Benchmark for Li4Be3(AsO4)3Cl (P-43n)

Volume. Calculations give 12.1 Å³/atom with r2SCAN meta-GGA. Measurements give 12.15 Å³/atom (298 K, diffraction).